{"compound": "HfZrMo4N6", "space_group": "P3m1", "system": "+1.6% biaxial strain in the (0001) plane", "method": "PET-OMat-S (machine-learned potential)", "volume [Å^3/atom]": 10.9}
{"compound": "ilmenite-type MgSnO3", "space_group": "R-3, no. 148", "method": "DFT (PBEsol)", "theoretical minimum direct band gap [eV]": 2.939}
{"compound": "ordered Sn0.5Ge0.5", "space_group": "R3m, no. 160", "method": "GFN1-xTB (tight binding)", "volume [Å^3/atom]": 28.5}
{"compound": "Hf3SnO8", "space_group": "C2/m, no. 12", "method": "DFT (PBEsol)", "volume [Å^3/atom]": 12.3}
{"compound": "cubic K2SnCl6", "space_group": "Fm-3m", "method": "r2SCAN meta-GGA", "volume [Å^3/atom]": 27.8, "experiment": "volume 27.45 Å³/atom (diffraction)"}
{"compound": "Mg3SSeTe", "space_group": "Imm2, no. 44", "method": "DFT (PBEsol)", "theoretical minimum direct band gap [eV]": 1.993}
{"compound": "ordered W0.5Mo0.5Te2", "system": "2D sheet", "method": "HSE06 hybrid DFT", "theoretical minimum direct band gap [eV]": 1.623}
{"compound": "ZrNb2MoN4", "space_group": "P3m1", "method": "DFT (PBEsol)", "volume [Å^3/atom]": 10.7}
{"compound": "VSnS2Se2", "space_group": "P3m1", "system": "+0.8% biaxial strain in the (0001) plane", "method": "PBE+D3(BJ)", "DOS near EF (about ±0.2 eV) [states/eV per atom]": 0.426, "spin polarization near the Fermi level [%]": 76.68, "maximum site-projected spin moment [μB]": 1.197, "E_strained − E_unstrained [meV/atom]": 1.096, "average in-plane stress (tensile positive) [GPa]": 0.951}
{"compound": "AgAl", "space_group": "P-6m2, no. 187", "system": "+1.6% isotropic strain within the (0001) plane", "method": "r2SCAN+D3(BJ)", "DOS near EF (about ±0.2 eV) [states/eV per atom]": 0.224, "mean Fermi speed [10⁵ m/s]": 10.11, "E_strained − E_unstrained [meV/atom]": 4.596, "average in-plane stress (tensile positive) [GPa]": 3.119}
{"compound": "CsKSnCl6", "space_group": "P4/nmm, no. 129", "method": "DFT (PBE)", "remark": "doubtful: it includes the strain energy of another functional's geometry", "E_form [eV per atom]": -1.52}
{"compound": "Co6GeSi5", "space_group": "Pmm2, no. 25", "system": "uniaxial strain ∥ [001]: -2.25%, transverse dimensions constant", "method": "DFT (PBE)", "net magnetic moment μ [μ_B/atom]": 0.23}
{"compound": "ReWMo2S8", "space_group": "P-6m2", "method": "DFT (PBE)", "theoretical band-gap energy [eV]": 0.00}
{"compound": "Ba2ZrTiO6", "space_group": "Amm2", "system": "+2.25% shear strain between [010] and [100]", "method": "DFT-LDA", "remark": "doubtful", "hole effective mass mh* harmonically averaged over directions [mₑ]": 1.183}
{"compound": "SnCd3Se2Te2", "space_group": "C2/m, no. 12", "method": "DFT (PBEsol)", "volume [Å^3/atom]": 25.6}
{"compound": "AgBiO2", "space_group": "P4mm, no. 99", "system": "at 6 GPa", "method": "HSE06 hybrid DFT", "theoretical minimum direct band gap [eV]": 1.397}
{"compound": "Ga2AlN3", "space_group": "Imm2, no. 44", "system": "+2% uniaxial strain parallel to [010]", "method": "r2SCAN meta-GGA", "largest Al–ligand distance in the first coordination shell [Å]": 1.897, "average transverse strain [%]": -0.499}
{"compound": "TiVO4", "space_group": "Pmn2_1, no. 31", "system": "+1% isotropic strain within the (001) plane", "method": "DFT (PBEsol)", "unit-cell parameter a [Å]": 2.903, "lattice parameter b [Å]": 9.262, "lattice parameter c [Å]": 4.511, "density [g/cm^3]": 4.458, "average nearest-neighbor distance ⟨dNN⟩ [Å]": 1.903, "minimum first-shell coordination distance d_min of Ti [Å]": 1.921}
{"compound": "Sb2Te3", "space_group": "R-3m, no. 166", "method": "PET-OMat-S+D3(BJ) (machine-learned potential)", "compression modulus [GPa]": 26, "experiment": "bulk modulus 40 GPa (equation of state with B' = 4.0)"}
{"compound": "beta-GaSe", "space_group": "P6_3/mmc, no. 194", "method": "HSE06@PBE", "theoretical band-gap energy [eV]": 1.56, "experiment": "band gap 2.0 eV"}
{"compound": "ordered SnSe0.5Te0.5", "space_group": "P4/mmm, no. 123", "system": "+2.25% isotropic strain within the (100) plane", "method": "r2SCAN meta-GGA", "E_strained − E_unstrained [meV/atom]": 7.998, "average in-plane stress (tensile positive) [GPa]": 1.844}
{"compound": "hcp Tc", "method": "DFT (PBE)", "DOS near EF (about ±0.2 eV) [states/eV per atom]": 1.013, "Hill shear modulus [GPa]": 141.4, "Hill Young's modulus EH [GPa]": 366.9, "elastic modulus C11 [GPa]": 489.8, "elastic modulus C12 [GPa]": 224.0, "elastic modulus C13 [GPa]": 187.7, "experiment": "shear modulus 122 GPa (hcp, polycrystal, 298 K), Young's modulus 322 GPa (hcp)"}
{"compound": "K2PdCl4", "space_group": "P4/mmm, no. 123", "system": "+1.5% isotropic strain within the (001) plane", "method": "DFT-LDA", "volume [Å^3/atom]": 26.1, "experiment": "unstrained K2PdCl4 (P4/mmm): volume 28.77 Å³/atom (diffraction)"}
{"compound": "PbPt3S4Se4", "space_group": "P2/m", "method": "r2SCAN+rVV10", "DOS near EF (about ±0.4 eV) [states/eV per atom]": 0.189}
{"compound": "HfMo2ReS8", "space_group": "P3m1, no. 156", "system": "-3% uniaxial strain parallel to [0001]", "method": "PBE+D3(BJ)", "theoretical band-gap energy [eV]": 0.00}
{"compound": "InN", "space_group": "F-43m", "method": "PET-OMAD-S (machine-learned potential)", "Hill shear modulus [GPa]": 51.67, "Hill Young's modulus EH [GPa]": 136.9, "energy difference ΔE with respect to the wurtzite phase [meV/atom]": 8.17, "VRH Poisson's ratio": 0.325, "HV (empirical estimate) [GPa]": 7.803, "isotropic aggregate VP [km/s]": 5.383, "experiment": "InN (P63mc): nanoindentation hardness 8.8 GPa (295 K, nanoindentation on the basal faces)"}
{"compound": "Ru4GeSi3", "space_group": "R3", "method": "PET-OMat-S (machine-learned potential)", "volume [Å^3/atom]": 13.6}
{"compound": "ZrSi2O6", "space_group": "C222, no. 21", "system": "ε_biax = +4.5% in the (010) plane, all other strains zero", "method": "DFT (PBEsol)", "theoretical minimum direct band gap [eV]": 4.759}
{"compound": "Hf2Ti3Mo3N8", "space_group": "Pm, no. 6", "system": "at 5 GPa", "method": "SevenNet-l3i5 (machine-learned potential)", "volume [Å^3/atom]": 10.5}
{"compound": "InGaPAs", "space_group": "R3m", "method": "GFN1-xTB (tight binding)", "remark": "without LO-TO splitting", "highest optical phonon frequency at Γ [cm⁻¹]": 319}
{"compound": "ordered MoS1.5Se0.5", "space_group": "P3m1, no. 156", "method": "PBE+D3(BJ)", "min. optical phonon freq. at Γ (imag. as negative) [cm⁻¹]": 34.32}
{"compound": "TiMoCo3Al3", "space_group": "R-3m, no. 166", "method": "r2SCAN meta-GGA", "density [g/cm^3]": 6.193, "average nearest-neighbor distance ⟨dNN⟩ [Å]": 2.613, "unit-cell parameter a [Å]": 5.462, "lattice parameter c [Å]": 12.50, "average distance from the Mo site to its 12 nearest neighbors [Å]": 2.672}